crystal, space group, experiment, functional, remark, mean atomic volume [A^3/atom]
Sr₂OS, R-3m, -, DFT (LDA), -, 20.7
zinc-blende InAs, F-43m, volume 27.79 Å³/atom (diffraction), MACE-MPA-0 (machine-learned potential), -, 29.7
Al₃Ge, P6₃/mmc, -, TPSS, -, 16.9
BaSrZrTiO₆, Pmmm, -, DFT (PBEsol), -, 13.3
In3Ga2As4Sb, Imm2, -, DFT (PBEsol), -, 27.1
CsRbO₂, Imm2, -, DFT (r2SCAN), -, 24.3
CsC8, P6/mmm, -, DFT (PBEsol), -, 13.9
Sn₂Ge₆TeSSe₆, Cm, -, DFT (LDA), -, 23.1
ZrPbSi3Ge5, Imm2, -, MACE-MPA-0 (machine-learned potential), -, 24.8
Cs2AgBiI4Br2, I4/mmm, -, PET-OMAD-S (machine-learned potential), -, 39.9
HfZrS₄, P2/m, -, PBE+D3(BJ), -, 21.7
TaNb₂WO₈, Cmm2, -, DFT (PBEsol), -, 11.5
Zn4TeSe3, P-43m, -, MACE-MPA-0 (machine-learned potential), -, 25.3
Zn₄Sn₂SiGeN₈, P1, -, DFT (PBE), -, 12.5
BaPtSb, P-6m2, -, PET-MAD-S 1.6 (machine-learned potential), -, 29.8
Be₄Se₃S, P-43m, -, PET-OMAD-S (machine-learned potential), -, 16.2
Ca2CrReO6, Fm-3m, -, DFT (PBE), doubtful, 11.6
Fe2O3, R-3c, "Fe2O3 (C2/c): volume 10.07 Å³/atom (293 K, diffraction)", SevenNet-l3i5 (machine-learned potential), -, 9.9
Cd₁₂Se₉Te₂S, Cm, -, PET-OMat-S (machine-learned potential), -, 30.6
BiSb (bismuth antimonide), R3m, -, DFT (PBEsol), -, 32.0
TaTe4, P4/mcc, TaTe4 (P4cc): volume 28.89 Å³/atom (diffraction), PET-MAD-S 1.6 (machine-learned potential), -, 30.3
zinc-blende SnGe, -, -, DFT (PBEsol), -, 28.6
rock-salt rubidium hydride, -, "volume 27.35 Å³/atom (298 K, diffraction)", PBE+D4, -, 26.3
cotunnite-type calcium difluoride, -, "CaF2 (Fm-3m): volume 13.50 Å³/atom (100 K, diffraction)", DFT (PBEsol), -, 12.2
TiIrSi2, Pmc21, -, MACE-MPA-0 (machine-learned potential), -, 14.0
PbO-type ferrous telluride, -, FeTe (P63/mmc): volume 17.67 Å³/atom (diffraction), PBE+D3(BJ), -, 20.4
ZrMo₂N₃, Cmc2₁, -, DFT (r2SCAN), -, 10.8
InGaAl₂SiO₈, Cm, -, PBE+D3, -, 10.6
scheelite-type YAsO4, I41/a, YAsO4 (I41/amd): volume 12.40 Å³/atom (diffraction), DFT (PBEsol), -, 11.6
Ba₂HF₃, R3m, -, PET-MAD-S 1.6 (machine-learned potential), -, 19.9
HfTiO₄ (hafnium titanate), Pmc2₁, -, DFT (PBE), doubtful, 18.8
Rb₃BrI₂, P4/mmm, -, PET-OMAD-S (machine-learned potential), -, 38.7